Calculated properties

Ag₃AsO₄ in C2/c / WC (remark: doubtful: it includes the strain energy of another functional's geometry) / enthalpy of formation -0.55 eV/atom; vs measured: Ag3AsO4 (P-43n): formation enthalpy = -634 kJ/mol (at 298 K)
GaSiSbN₄ in R3 / PET-MAD-S 1.6 (machine-learned potential) / enthalpy of formation -0.10 eV/atom
AlCoNiCu in Pmmm / GGA-PBEsol / enthalpy of formation -0.27 eV/atom
SrSi₄O₉ in C2 / r²SCAN / enthalpy of formation -3.07 eV/atom
ordered CdPbS₀.₅Se₁.₅ in P3m1 / GGA-PBEsol / enthalpy of formation -0.42 eV/atom
V₃CrAl₂C₂ in P3m1 / RPA@PBEsol (remark: doubtful: it includes the strain energy of another functional's geometry) / enthalpy of formation -0.45 eV/atom
Cu2UF6 in P321 / HSE / enthalpy of formation -2.70 eV/atom
ordered Ba₀.₅Sr₀.₅ZnSn in P3̄m1 / SCAN (remark: doubtful: it includes the strain energy of another functional's geometry) / enthalpy of formation -0.62 eV/atom